Computed values

crystal; symmetry; case; theory; remark; volume [Å³/atom]; lab value
Ba2SrAl2SnO9; P-3m1, #164; +1.5% equibiaxial strain in (0001); r²SCAN; -; 12.6; -
ZrNi7; P-6m2, #187; -; GAM; -; 12.2; -
Ti2Ir3Ru3; P-3m1; -; PBEsol; -; 14.0; -
ordered Si0.4Ge0.6; R3m, #160; -; GFN1-xTB (tight binding); -; 23.4; -
Hf2Zr3N4; P-3m1, #164; -1.5% equibiaxial strain in (0001); PBEsol; -; 12.7; -
IrNi5; P-62m, #189; -1.5% equibiaxial strain in (0001); r²SCAN; doubtful; 11.1; -
strontium copper oxychloride (Sr2CuO2Cl2); I4/mmm, #139; +3% axial strain in the [110] direction; r²SCAN; -; 17.9; unstrained Sr2CuO2Cl2 (I4/mmm): volume 17.63 Å³/atom (diffraction)
HfPd4Al3; R-3m; -; WC; -; 15.2; -
GaBAs2; P-4m2; -; MACE-MPA-0 (machine-learned potential); -; 18.5; -
Pd2CuSn; P4/mmm, #123; under 6 GPa; HSE06; -; 14.9; -
strontium nickelate (SrNiO3); P6_3mc, #186; -2.25% equibiaxial strain in (11-20); HSE06; -; 11.7; -
TaSn2S2Se4; Cm, #8; -; rVV10; -; 26.1; -
ZrNi2Cd3; P6/mmm, #191; -; PET-OMat-S (machine-learned potential); -; 18.2; -
Au3Cu2; P-3m1, #164; +2.4% axial strain in the [11-20] direction; PBEsol; -; 15.9; -
Nb3CrAl2C2; P3m1, #156; -; HSE06; -; 13.5; -
NbPt4Se10; C2/m, #12; -; r²SCAN+rVV10; -; 22.2; -